With DFT (r2SCAN), we obtain for wurtzite AlN (P63mc) (+3% uniaxial strain along [11-20], other dimensions held) a me* of 0.30 m_e.
With DFT-PBEsol, we obtain for HfNb3O8 (Cmmm) an a-axis lattice constant of 6.825 Å, a lattice constant b of 6.902 Å, a lattice parameter c of 6.046 Å, a crystal density of 6.824 g cm⁻³ and an average nearest-neighbor distance ⟨dNN⟩ of 2.033 Å.
With DFT-PBEsol, we obtain for Ca2GaSi (Amm2) a crystal density of 3.036 g cm⁻³, an average nearest-neighbor distance ⟨dNN⟩ of 2.804 Å, an a-axis lattice constant of 4.054 Å, a lattice constant b of 4.390 Å, a lattice parameter c of 10.94 Å and an average of the 2 shortest interatomic distances from the Si site of 2.515 Å.
With DFT-PBE, we obtain for Er3Ni6Si2 (Im-3m) a formation energy of -0.68 eV/atom.
Calculations on Sn2SeTe (R-3m) with PET-OMat-S (machine-learned potential) yield an atomic volume of 30.2 Å^3/atom.
With r2SCAN+rVV10, we obtain for WPtS4 (P2/m) a crystal density of 7.339 g cm⁻³, an average nearest-neighbor distance ⟨dNN⟩ of 2.400 Å, an a-axis lattice constant of 5.434 Å, a lattice constant b of 3.411 Å, a lattice parameter c of 6.194 Å and a β (conventional cell) of 91.58 deg.
Calculations on Cd3Mg4O7 (Imm2) (+0.5% uniaxial strain along [010]) with DFT (r2SCAN) yield an a-axis lattice constant of 3.345 Å, a lattice constant b of 23.70 Å, a lattice parameter c of 4.809 Å, a crystal density of 4.761 g cm⁻³, an average nearest-neighbor distance ⟨dNN⟩ of 2.021 Å and a d_min(Cd–first shell) of 2.194 Å.
Calculations on Bi2Sb4Te9 (P-3m1) with r2SCAN+D3(BJ) yield a calculated E_gap of 0.39 eV.
Calculations on HfZr2CN2 (P3m1) with PET-OMAD-S (machine-learned potential) yield a formation energy of -1.68 eV/atom.
With PBE+D3(BJ), we obtain for LaGaSe3 (R3c) (remark: doubtful: it includes the strain energy of another functional's geometry) a relative total energy (R-3c phase taken as zero) of 44.12 meV/atom.
With HSE06@PBE, we obtain for InGaN2 (P3m1) (+2% (10-10) biaxial strain) a calculated min. direct gap of 1.026 eV. Experimentally, In0.5Ga0.5N (alloy, wurtzite, P63mc) has a band gap of 1.75 eV (film, 295 K, optical absorption).
With DFT-PBE, we obtain for NiCu (I4_1/amd) (+0.75% (001) biaxial strain) a calculated E_gap of 0.00 eV.
Calculations on Ga3Al3P5As (Pmm2) with DFT-PBE (remark: without LO-TO splitting) yield a top zone-centre optical mode of 440 cm^-1.
Calculations on inverse spinel CdIn2O4 (Imma) (+0.75% (001) biaxial strain) with DFT-PBEsol yield an energy difference ΔE with respect to the unstrained lattice of 0.558 meV/atom and an average of the two in-plane principal stresses (tension taken as positive) of 0.972 GPa.
Calculations on Au3Ag2In2Bi3 (C2/m) with PET-OMat-S (machine-learned potential) yield a lowest optical-branch frequency at the BZ center (negative for an imaginary mode) of -25.29 cm^-1.
With DFT-PBE, we obtain for CdSnSSe (P4/mmm) a crystal density of 5.857 g cm⁻³, an average nearest-neighbor distance ⟨dNN⟩ of 2.878 Å, an a-axis lattice constant of 4.070 Å, a lattice parameter c of 5.856 Å and an average of the 6 shortest interatomic distances from the Cd site of 2.895 Å.